DFT results

## KPF₆ [R3̄m, No. 166]
DD-r²SCANH results
calculated E_gap: 14.82 eV

## Ba₂HfTiSe₆ [Cm, No. 8]
r²SCAN+rVV10 results
calculated E_gap: 0.15 eV

## BaHfS₃ [Pnma, No. 62]
HSE06 results
calculated E_gap: 2.04 eV

## KTiCl₃ [P6₃/mmc, No. 194]
HSE06 results
calculated E_gap: 2.45 eV

## CuSc₂InS₄ [Cmcm, No. 63]
HSE06 results
calculated E_gap: 0.64 eV

## CaHF [P4/nmm, No. 129]
r2SCAN results
calculated E_gap: 3.09 eV

## AgBiS₂ [Fd3̄m, No. 227]
HSE06 results
calculated E_gap: 1.45 eV
experimental value: AgBiS2 (alloy, Fm-3m): band gap = 0.98 eV (295 K, UV-Vis-NIR absorption)

## PbBe(OH)4 [C2]
r²SCAN+rVV10 results
calculated E_gap: 3.80 eV

## TeO2 [P21/c]
r2SCAN results
calculated E_gap: 2.76 eV
experimental value: TeO2 (amorphous): optical gap = 3.37 eV

## MgCdTe2 [R3m]
HSE06 results
calculated E_gap: 2.16 eV

## Sr₂C₃ON₄(CO₃) [P1, No. 1]
HSE06 results
calculated E_gap: 3.51 eV

## Cu₄Be₃B₃S₁₀ [C2, No. 5]
PBE results
calculated E_gap: 0.00 eV

## Hf₂Ir₅Cu [I4/mmm, No. 139]
PBE results
calculated E_gap: 0.00 eV

## MnCoNi₃Ga₄ [P4/mmm, No. 123]
r2SCAN results
calculated E_gap: 0.00 eV

## Na₂(N₃)F [R3̄m, No. 166]
HSE06 results
calculated E_gap: 5.44 eV

## KHSO₄ [P4₁, No. 76], start: r²SCAN
GW (G₀W₀@r²SCAN) results
calculated E_gap: 9.44 eV